rhombohedral ordered In0.25Al0.75As0.5Sb0.5 in R3m was studied in r2SCAN meta-GGA, where its volume equals 27.5 Å³ per atom. Within GGA-PBEsol, L21 Co2MnSn is found to have a lowest optical phonon at the zone centre (negative if imaginary) of 208.2 cm⁻¹. In2Al3AsP4 in R3m was studied in GGA-PBEsol, where its energy of formation equals -0.39 eV per atom. Nb3CoMo4 in P4/mmm was studied in MACE-MPA-0 (machine-learned potential), where its elastic constant C44 equals 34.81 GPa, its Poisson's ratio (Hill average) equals 0.387, its longitudinal speed of sound in a polycrystal equals 5.846 km/s, its transverse speed of sound in a polycrystal equals 2.510 km/s and its elastic Debye temperature equals 334.8 K. Within MS-B86bl, trigonal As1 B3 P1 Sb1 in P3m1 is found to have a volume of 14.6 Å³ per atom. CaGa2O4 in P21/m was studied in MACE-MPA-0 (machine-learned potential), where its bulk modulus equals 132 GPa. orthorhombic C2 N2 Nb1 V3 in Pmm2 was studied in r2SCAN meta-GGA, where its density of states within about 0.2 eV of the Fermi level equals 0.426 states/eV per atom, its spin polarisation near the Fermi level equals -1.77 % and its largest spin moment on one atom equals 0.572 μB. Hf2Mn3Ga in R-3m (-0.5% biaxial strain in the (0001) plane) was studied in PET-OMat-S (machine-learned potential), where its volume equals 14.5 Å³ per atom. Within GGA-PBEsol, tetragonal Cl4 Cs2 I2 Te1 in I4/m is found to have an energy of formation of -1.27 eV per atom. orthorhombic ordered Na0.5Li0.5CuBr2 in I222 was studied in r2SCAN meta-GGA (remark: doubtful: it relaxed to a cell whose proportions differ from the given one's by over 8%), where its computed band gap equals 2.27 eV. Within r²SCAN+rVV10, wolframite-type magnesium molybdate ((001)-plane biaxial strain: -2.4%) is found to have an energy relative to the unstrained cell of 10.76 meV/atom and a mean in-plane stress, positive in tension of -6.909 GPa. orthorhombic ordered Ga0.8Al0.2P0.8Sb0.2 in Imm2 was studied in HSE06 hybrid DFT, where its energy of formation equals -0.45 eV per atom. La6Al2CO in Fm-3m was studied in TPSS, where its density of states within about 0.4 eV of the Fermi level equals 0.607 states/eV per atom. L-Mg2NF (under 5 GPa) was studied in GGA-PBEsol (remark: without LO-TO splitting), where its top optical phonon equals 603 cm⁻¹. Within r2SCAN meta-GGA, cubic Zr-Rh-Bi compound ZrRhBi in F-43m is found to have a volume of 21.9 Å³ per atom. Within MS0, tetragonal ordered Ta0.5Nb0.5Zn in P4/mmm is found to have an energy of formation of -0.07 eV per atom. orthorhombic Be1 Se1 Te2 Zn2 in Imm2 was studied in r2SCAN meta-GGA, where its mean electronic relative permittivity equals 7.132 and its long-wavelength refractive index (mean over directions) equals 2.671. Zn5S2SeTe2 in C2/m was studied in GGA-PBEsol, where its density of states within about 0.2 eV of the Fermi level equals 0.184 states/eV per atom. Within r2SCAN meta-GGA, orthorhombic V-Ni compound VNi in Cmmm (using the VRh cell parameters) is found to have a density of states within about 0.2 eV of the Fermi level of 1.510 states/eV per atom and a mean Fermi velocity of 1.875 10⁵ m/s. Within GGA-PBEsol, monoclinic CsLiMgS2 (cesium lithium magnesium sulfide) in C2/m is found to have a volume of 24.4 Å³ per atom. rhombohedral magnesium sulfide in R3m was studied in r2SCAN meta-GGA, where its lowest optical phonon at the zone centre (negative if imaginary) equals 66.51 cm⁻¹, its mean electronic relative permittivity equals 3.759, its long-wavelength refractive index (mean over directions) equals 1.939 and its birefringence (extraordinary less ordinary index) equals 0.011. Experimentally, MgS (B1, Fm-3m) has a refractive index of 2.271 (at 589 nm). Experimentally, MgS (rock salt, Fm-3m) has an electronic permittivity of 5.1. orthorhombic ordered Mg0.5Cd0.25Zn0.25O in Pmmm was studied in vdW-DF-cx (remark: without LO-TO splitting), where its top optical phonon equals 551 cm⁻¹. orthorhombic C1 Mo2 N2 Zr1 in Imm2 was studied in r2SCAN meta-GGA, where its volume equals 11.1 Å³ per atom. trigonal barium zincate in P3_121 (uniaxial [1-100] strain of -1%) was studied in rigid-ion Morse (force field), where its volume equals 17.0 Å³ per atom. In experiments on unstrained BaZnO2 (P3121), the volume is 16.84 Å³/atom (diffraction). Within HSE12, tetragonal Pd-Ni-Al compound PdNi2Al in P4/mmm (remark: doubtful: the cell isn't fully relaxed) is found to have a volume of 12.8 Å³ per atom. Within DFT-LDA, rhombohedral TaNb2B6 (tantalum niobium boride) in R-3m is found to have a density of states within about 0.2 eV of the Fermi level of 0.330 states/eV per atom. Within HSE12, Sc3InN4 in Pmmm (+1.2% biaxial strain in the (010) plane) is found to have a computed smallest direct gap of 2.149 eV. Within vdW-DF3-opt2, hexagonal diamond silicon in P6_3/mmc is found to have a volume of 20.4 Å³ per atom. In experiments on Si (Fd-3m), the volume is 20.02 Å³/atom (298 K, diffraction). InVO2 in R-3m was studied in PBEsol+SOC, where its density of states within about 0.2 eV of the Fermi level equals 0.822 states/eV per atom, its largest spin moment on one atom equals 1.598 μB and its largest orbital moment on one atom, in size equals 0.047 μB. Within GGA-PBEsol, tetragonal ordered Mg0.5Zn0.5O in I4_1/amd (under 5 GPa) is found to have a lowest optical phonon at the zone centre (negative if imaginary) of 161.1 cm⁻¹, a mean lattice thermal conductivity at 300 K of 18.48 W/(m K), a lattice thermal conductivity across the c axis at 300 K of 19.05 W/(m K), a lattice thermal conductivity along the c axis at 300 K of 17.34 W/(m K) and a mean lattice thermal conductivity at 300 K with a single isotope of each element of 18.77 W/(m K). orthorhombic Zr-Pt-Al compound Zr2PtAl3 in Cmmm was studied in PET-OMat-S (machine-learned potential) (remark: without LO-TO splitting), where its top optical phonon equals 312 cm⁻¹. tetragonal CaRhNiSi2 (calcium rhodium nickel silicide) in I-4m2 (ε = +2.4% along [110], all other strain components zero) was studied in SevenNet-l3i5 (machine-learned potential), where its energy relative to the unstrained cell equals 4.574 meV/atom and its uniaxial stress, positive in tension equals 3.570 GPa.